Computed values

[DFT (r2SCAN)] MgZn3S2Se2 (space group P3m1) (remark: without LO-TO splitting): highest-frequency Γ mode without LO–TO splitting = 356 1/cm
[DFT (PBEsol)] Ti-Ta-Ru compound Ti2Ta2Ru (space group I4/mmm) (remark: without LO-TO splitting): highest-frequency Γ mode without LO–TO splitting = 311 1/cm
[DFT (LDA)] Pd-Cu compound PdCu2 (space group P-3m1) (remark: without LO-TO splitting): highest-frequency Γ mode without LO–TO splitting = 269 1/cm
[DFT (r2SCAN)] Cs2AgAuTiS4 (space group C222), at 0.5 GPa (remark: without LO-TO splitting): highest-frequency Γ mode without LO–TO splitting = 405 1/cm
[hybrid DFT (HSE06)] tin iron germanide SnFe3Ge2 (space group P6/mmm) (remark: without LO-TO splitting): highest-frequency Γ mode without LO–TO splitting = 296 1/cm
[EAM (force field)] D019 WCo3 (space group P63/mmc), -2% biaxial strain in the (0001) plane (remark: without LO-TO splitting): highest-frequency Γ mode without LO–TO splitting = 312 1/cm
[HSE06+D3(BJ)] NbSnS2Se2 (space group P-3m1), -1.2% biaxial strain in the (0001) plane (remark: without LO-TO splitting): highest-frequency Γ mode without LO–TO splitting = 392 1/cm
[DFT (LDA)] K2AlTlTe4 (space group I-42m) (remark: without LO-TO splitting): highest-frequency Γ mode without LO–TO splitting = 290 1/cm
[DFT (LDA)] cyclohexaselenium (Se), at 6 GPa (remark: without LO-TO splitting): highest-frequency Γ mode without LO–TO splitting = 193 1/cm; vs measured: Se (trigonal, P3121) at ambient pressure: highest zone-centre phonon = 237 cm⁻¹ (A1 mode, Raman scattering)
[DFT (PBEsol)] Ti-Ni-Al compound TiNi5Al4 (space group P4/mmm) (remark: without LO-TO splitting): highest-frequency Γ mode without LO–TO splitting = 364 1/cm
[r²SCAN+D3(BJ)] ZrSn2S4Se2 (space group Cm), +1.5% biaxial strain in the (010) plane, other dimensions held (remark: without LO-TO splitting): highest-frequency Γ mode without LO–TO splitting = 323 1/cm
[rigid-ion Morse (force field)] SnSi3O8 (space group P-4) (remark: doubtful; without LO-TO splitting): highest-frequency Γ mode without LO–TO splitting = 1081 1/cm
[HSE06+D3(BJ)] TaZrS3Te (space group P3m1) (remark: without LO-TO splitting): highest-frequency Γ mode without LO–TO splitting = 385 1/cm
[DFT (r2SCAN)] Ti-Co-Ir-Al compound Ti3CoIr2Al6 (space group Cmmm), at 5 GPa (remark: without LO-TO splitting): highest-frequency Γ mode without LO–TO splitting = 398 1/cm
[DFT (PBEsol)] marcasite-type RuAs2 (space group Pnnm), +1% uniaxial strain along [001] (remark: without LO-TO splitting): highest-frequency Γ mode without LO–TO splitting = 305 1/cm
[DFT (LDA)] Cd2OS (space group P3m1), at 2 GPa (remark: without LO-TO splitting): highest-frequency Γ mode without LO–TO splitting = 436 1/cm
[DFT (r2SCAN)] TaRh (space group Pmma), on the lattice of MoRh (remark: without LO-TO splitting): highest-frequency Γ mode without LO–TO splitting = 250 1/cm
[DFT (PBEsol)] Si2CN4 (space group Aea2), +1.2% uniaxial strain along [100] (remark: without LO-TO splitting): highest-frequency Γ mode without LO–TO splitting = 2307 1/cm
[DFT (r2SCAN)] gamma-Si3N4 (space group Fd-3m), +3% uniaxial strain along [111] (remark: without LO-TO splitting): highest-frequency Γ mode without LO–TO splitting = 953 1/cm; vs measured: unstrained Si3N4 (beta, P63/m): highest zone-centre phonon = 1045 cm⁻¹ (ceramic, 300 K, micro-Raman)
[DFT (r2SCAN)] Cs2PbCl3I (space group I4mm) (remark: without LO-TO splitting): highest-frequency Γ mode without LO–TO splitting = 171 1/cm
[DFT (PBEsol)] yttrium lanthanum indium oxide Y2LaInO (space group P4/mmm) (remark: without LO-TO splitting): highest-frequency Γ mode without LO–TO splitting = 390 1/cm
[DFT (r2SCAN)] Al4P3As (space group I-42m) (remark: without LO-TO splitting): highest-frequency Γ mode without LO–TO splitting = 434 1/cm
[DFT (PBEsol)] Cd4MgHgSe5Te (space group Cm) (remark: without LO-TO splitting): highest-frequency Γ mode without LO–TO splitting = 280 1/cm
[DFT (r2SCAN)] chromium palladium platinum nitride Cr6PdPtN2 (space group Fm-3m), +6.75% shear strain between [001] and [110] (remark: doubtful: the cells may be in different spin or electronic states, so their differences needn't come from the stated change; without LO-TO splitting): highest-frequency Γ mode without LO–TO splitting = 945 1/cm